With DFT (PBE), we obtain for NaHF2 in I4/m, #87 an atomic volume of 18.1 Å^3/atom. When NaHF2 (R-3m) is measured, the volume is 11.98 Å³/atom (diffraction). Calculations on CuMnGe in P63mc, #186 with r2SCAN meta-GGA yield a ρ_calc of 7.20 g/cm³, a cohesive energy Ec of 3.75 eV atom⁻¹ and a DOS(EF) of 0.28 per eV per atom.